First-principles data

Compound  Space group  Case  Theory  Remark  Result  expt.
Ba<sub>5</sub>Sn<sub>4</sub>O<sub>13</sub>  I4/mmm, tetragonal  -  r²SCAN for the defects, against the other code's G0W0 band edges  -  p-type pinning level above the G0W0 valence band edge 1.20 eV; n-type Fermi-level limit below the G₀W₀ conduction band edge -1.17 eV  -
Fe<sub>5</sub>Si<sub>3</sub>  P6<sub>3</sub>/mcm, hexagonal  -  r2SCAN  -  net magnetization 0.0 μB/atom  saturation moment per atom 0.606 μB (D8_8 (Mn5Si3 type), 0 K)
ZnAlSbSe  R3m, rhombohedral  (11-20) facet, slab: large  the study of adsorption in HSE06+D4 (starting from r²SCAN's structures)  -  energy of adsorption of CO from the D4-corrected HSE06 hybrid functional -0.63 eV  -
TlBa<sub>2</sub>RhNb<sub>2</sub>O<sub>9</sub>  P-3m1, trigonal  -  r2SCAN  -  energy relative to competing phases 27 meV/atom  -
Cu<sub>2</sub>SnS<sub>3</sub>  Cc, monoclinic  (1 1 0) facet  r2SCAN  -  surface formation energy 0.4 J/m²  -
BaHfSeS<sub>2</sub>  Pnma, orthorhombic  -  the study of doping limits (r²SCAN, against HSE06's band edges)  -  E<sub>CBM</sub> − E<sub>pin</sub> for n-type doping -0.55 eV  -
Ba<sub>3</sub>Mo<sub>2</sub>O<sub>9</sub>  P6<sub>3</sub>/mmc, hexagonal  -  r²SCAN+U, of the electrons alone, at long wavelengths  -  optical birefringence 0.038; optical index n 1.944  -
Ag2Al2Se3S  C2  -  HSE06  -  net magnetization 0.0 μB/atom  -
K<sub>3</sub>ZnH<sub>5</sub>  I4/mcm, tetragonal  -  r2SCAN  -  net magnetization 0.0 μB/atom  -
ThNF  Pnma, orthorhombic  -  HSE06  -  calculated direct gap E<sub>g</sub>^dir 4.48 eV  ThNF (R-3m): band gap 3.0 eV (approximate experimental value)
GeAs<sub>2</sub>O<sub>7</sub>  P-1, triclinic  -  r²SCAN+rVV10  -  theoretical density 4.35 g/cm³; energy relative to competing phases -5 meV/atom; atomisation energy per atom 4.47 eV per atom  -
Sr24MnNbW6N32  Cm  (001) surface, no spin  r2SCAN  -  surface formation energy 0.8 J/m²  -
Li<sub>3</sub>Mg<sub>22</sub>TiGe<sub>13</sub>  R3, rhombohedral  (0001) facet  r2SCAN  on the Mg12Ti side of (0001), with the saddle 0.64 eV below the gas  activation barrier E<sub>a</sub> for dissociative adsorption of NH<sub>3</sub>(g) calculated with the r2SCAN functional 0.00 eV  -
ThScBi  I4/mmm, tetragonal  (0 0 1) facet  r²SCAN+rVV10  -  work function 3.0 eV  -
GaAl<sub>2</sub>GeSiAs<sub>3</sub>  R3m, rhombohedral  -  r2SCAN  -  theoretical density 4.15 g/cm³; energy relative to competing phases 27 meV/atom; atomisation energy per atom 3.80 eV per atom  -
K<sub>2</sub>BeF<sub>4</sub>  Pnma, orthorhombic  -  PBEsol  -  shear modulus 13 GPa; Young's modulus (Y) 34 GPa  -
Ca<sub>4</sub>La<sub>2</sub>Ga<sub>5</sub>Hf<sub>2</sub>Si<sub>4</sub>BO<sub>28</sub>  C2, monoclinic  -  HSE06  -  net magnetization 0.0 μB/atom  -
SrCaCuSF<sub>3</sub>  P4/nmm, tetragonal  -  r2SCAN  -  theoretical density 4.30 g/cm³; energy relative to competing phases 38 meV/atom; atomisation energy per atom 5.01 eV per atom  -
CdIn<sub>4</sub>As<sub>4</sub>Se  R3m, rhombohedral  neutral vacancy on the Se sublattice (V<sub>Se</sub>)  r²SCAN+rVV10  -  ΔM<sub>tot</sub> per vacancy 0.00 Bohr magnetons  -
Y<sub>7</sub>CdGa<sub>16</sub>  P6/mmm, hexagonal  element: Cd  r²SCAN, harmonic  -  lowest Γ-point optical phonon frequency (r2SCAN, negative if imaginary) -25 1/cm; max. phonon frequency at q = 0 (r2SCAN, without NAC) 276 1/cm; lowest phonon frequency at cell-doubling wave vectors from r2SCAN (negative values denote imaginary modes) -33 1/cm; frequency of the most unstable phonon mode from r2SCAN (negative, or 0 if all modes are stable) -33 1/cm; phonon cutoff frequency from r2SCAN 280 1/cm  -
BiB<sub>3</sub>O<sub>6</sub>  Pca2<sub>1</sub>, orthorhombic  -  HSE06  -  calculated direct gap E<sub>g</sub>^dir 5.51 eV  -
Sr3(BO3)As  P63/mmc  -  HSE06  -  electron Fermi-surface complexity factor calculated with the HSE06 hybrid functional 1; minimum eigenvalue of the electron effective mass tensor at the HSE06 level 0.25 mₑ; effective mass m* of electrons along the axis of largest mass from the HSE06 hybrid functional 0.38 mₑ; smallest HSE06-calculated vertical energy difference between the electron band and the next band near the CB edge 0.58 eV; assured n-type complexity factor calculated with the HSE06 hybrid functional 1; assured electron DOS mass m<sub>de</sub> calculated with the HSE06 hybrid functional 0.28 mₑ  -
CaCd<sub>2</sub>ZnTe<sub>4</sub>  I-4, tetragonal  -  the study of doping limits (r²SCAN, against HSE06's band edges)  -  E<sub>CBM</sub> − E<sub>pin</sub> for n-type doping 0.16 eV  -
Cu<sub>16</sub>Zn<sub>8</sub>Sn<sub>7</sub>AsPTe<sub>7</sub>Se<sub>24</sub>  Cm, monoclinic  -  HSEsol  -  calculated energy gap 0.4 eV  -
olivine Mg<sub>2</sub>SiO<sub>4</sub>  -  -  a hybrid's calculation of manganese's light (HSE06 ΔSCF on r²SCAN+U's structure, scaled to measurement)  -  Mn²⁺ photoluminescence (PL) energy 1.95 eV  -
Mg<sub>2</sub>ZrO<sub>4</sub>  C2/m, monoclinic  -  an optimally tuned hybrid (PBE-based, with a spin-orbit correction)  -  min. direct gap minus E<sub>g</sub> (optimally tuned hybrid DFT) 0.00 eV  -
MgFe<sub>2</sub>O<sub>4</sub>  R-3m, rhombohedral  -  r²SCAN+U  -  calculated direct gap E<sub>g</sub>^dir 2.16 eV  -
LiMo2Ga3  P4132  -  r2SCAN  -  compression modulus 160 GPa  -
CuMg3AlTe5  P21  Ni on Cu's site  the study of a defect (r²SCAN+rVV10, along one configuration coordinate)  -  acceptor emission bandwidth at RT 0.24 eV; Huang-Rhys factor of the defect 6.4  -
Na<sub>2</sub>Ti<sub>3</sub>O<sub>7</sub>  P2<sub>1</sub>/m, monoclinic  -  r2SCAN  -  net magnetization 0.0 μB/atom  -
AgGaOS  P21/c  -  r2SCAN  no self-trapped carrier was found  self-trapping energy for holes 0.00 eV  -
BaPtSi<sub>3</sub>  I4mm, tetragonal  -  r2SCAN  -  compression modulus 96 GPa  -